Simulation summary

| Formula | Symmetry | System | experiment | Method | Volume per atom [Å³/atom] |
|---|---|---|---|---|---|
| Ga<sub>2</sub>SeS | R3m | - | - | PET-OMat-S+D3(BJ) (machine-learned potential) | 23.0 |
| TiZrSi<sub>2</sub> | P2<sub>1</sub>/m | under biaxial strain of +3% in the (100) plane | - | GGA-PBE | 17.2 |
| SiO2 | Fd-3m | -2.4% uniaxial strain along [111] | unstrained SiO2 (Fd-3m): volume = 15.04 Å³/atom (diffraction) | Vashishta (force field) | 17.0 |
| TiW3Co8 | P-4m2 | - | - | GGA-PBEsol | 11.6 |
| GaInSeTe | Fmmm | - | - | PET-MAD-S 1.6 (machine-learned potential) | 28.8 |
| Au3As | Pm-3m | - | - | GGA-PBE | 18.7 |
| Co<sub>8</sub>MoNbTa<sub>2</sub> | P3m1 | -1.6% strain applied along the [0001] axis | - | PET-OMat-S (machine-learned potential) | 12.4 |
| wurtzite GaSb | - | - | - | SCAN | 28.6 |
| Al2InGaS6 | P-6m2 | - | - | MACE-MPA-0 (machine-learned potential) | 21.0 |
| Mo<sub>2</sub>WN<sub>3</sub> | C2/m | - | - | GGA-PBEsol | 9.9 |
| SnSi<sub>4</sub>C<sub>5</sub> | P3m1 | under biaxial strain of +0.75% in the (0001) plane | - | GFN1-xTB (tight binding) | 11.8 |
| β-Sn<sub>3</sub>N<sub>4</sub> | - | - | - | GGA-PBEsol | 16.6 |
| B2 AlIr | - | at 7.5 GPa | - | PET-OMAD-S (machine-learned potential) | 12.9 |
| MnBaSb<sub>2</sub> | I4/mmm | - | volume = 31.22 Å³/atom (diffraction) | GGA-PBE | 31.6 |
| Fe<sub>2</sub>CeDySi<sub>2</sub> | P4mm | - | - | GGA-PBEsol | 17.1 |
| Pb2CoZnS4 | P4/mmm | at 2 GPa | - | PET-OMat-S (machine-learned potential) | 24.4 |